Formula	Symmetry	Case	Method	Remark	Result	measured
HfSnS₄	P3̄m1, trigonal	periodic 1/1 multilayer	r²SCAN+D3(BJ)	doubtful: two programs disagree under rVV10	lattice thermal conductivity κ_L along c at 300 K 1.348 W m⁻¹ K⁻¹	-
GaVO4	Cmcm	-	PET-OMAD-S (machine-learned potential)	-	bulk elastic modulus 99 GPa	-
CdAlPSe	R3m, rhombohedral	-	HSE06	-	minimum optical phonon frequency ω_min at the Γ point (imaginary modes negative) 67.12 1/cm	-
WCu2Al	P4mm	-	r2SCAN	-	basal-plane ρλ 10.83 10⁻¹⁶ Ω m²; ρλ along the c-axis 16.90 10⁻¹⁶ Ω m²	-
Mg2LaSc3Zr2O2	Fmmm	-	r2SCAN	doubtful: the cell and its end members may not have kept one structure	E_mix (ref. MgSc₂ZrO and MgLa₂ZrO, both P4/mmm) 26.54 meV atom⁻¹	-
SnSe2	I-42d	-	PBEsol	doubtful: it relaxed to a cell whose proportions differ from the given one's by over 8%	static dielectric constant ε_0 15.6	SnSe2 (P-3m1): static permittivity = 10 (along c, infrared reflectivity)
KCu2BiCl6	R-3	-	PBEsol	-	mean atomic volume 28.6 Å³/atom	-
AlTe	Fm-3m	-0.75% uniaxial strain along [001]	vdW-DF-C09	without LO-TO splitting	maximum zone-center phonon frequency (no LO-TO splitting) 154 1/cm	-
HfNbV2N4	P3m1	-	PBEsol	-	ρ(300 K) 27.9 μΩ·cm	-
FeGa₂	Pmmm, orthorhombic	-	optB86b-vdW+SOC	-	net spin moment 0.00 μB/atom	-
W	Pm-3n	+2.4% biaxial strain in the (110) plane, other dimensions held	HSE06	-	density of states within about 0.2 eV of the Fermi energy 0.260 states/eV per atom; elastic strain energy 40.06 meV atom⁻¹; average in-plane stress (σ_xx + σ_yy)/2 (tensile > 0) 15.87 GPa	-
Nb₃Au₂	I4/mmm, tetragonal	ε_biax = +2.4% in the (001) plane	mBEEF	-	mean atomic volume 17.7 Å³/atom	unstrained Nb3Au2 (I4/mmm): volume = 17.34 Å³/atom (diffraction)
ZrRuAl	Cmcm	-	vdW-DF2	doubtful: it includes the strain energy of another functional's geometry	E_f -0.62 eV/atom	-
Ba₂Cu₃AgO₄	C2/m, monoclinic	external pressure of 3 GPa	HSE06	-	maximum distance from Ba to its first-shell neighbors 2.926 Å; dilatation ΔV/V -4.378 %	-
Y₆C₃Se₂S	C2/m, monoclinic	-	rev-vdW-DF2	-	density of states within about 0.4 eV of the Fermi energy 0.137 states/eV per atom	-
B₅P₂AsBi₂	C2, monoclinic	-	r2SCAN	doubtful	electron band mass 0.28 m0	-
Mg₂Cd₄S₃Se₃	P3m1, trigonal	ε_biax = -1% in the (0001) plane	HSE06	-	calculated band-gap energy 2.01 eV	-
Hf₂ZrNb₆Mo₃	Cmmm, orthorhombic	-	MACE-MPA-0 (machine-learned potential)	-	mean atomic volume 18.4 Å³/atom	-
Ca₂ScTaO₆	P4/mmm, tetragonal	-	MACE-MPA-0 (machine-learned potential)	without LO-TO splitting	maximum zone-center phonon frequency (no LO-TO splitting) 855 1/cm	-
ordered Ba₁.₅Ca₀.₅Mg	P4/mmm, tetragonal	-	HISS	-	calculated band-gap energy 0.00 eV	-
BaAl₂O₄ (barium aluminate)	C2, monoclinic	-	PBEsol	-	lattice parameter a 8.984 Å; lattice constant b 5.189 Å; cell length c 8.871 Å; density ρ 4.101 g/cm^3; avg. NN distance r_NN 1.899 Å; β (conventional cell) 90.60 °	BaAl2O4 (P63): density = 3.99 g/cm³
MgSiAs2	Cm	-	PBEsol	-	bulk elastic modulus 60 GPa	-
CaPd₂As₂P₂	Immm, orthorhombic	-	PBEsol	-	calculated band-gap energy 0.00 eV	-
SrAg₅	F4̄3m, cubic	external pressure of 1 GPa	LDA	doubtful	density of states within about 0.2 eV of the Fermi energy 0.502 states/eV per atom	-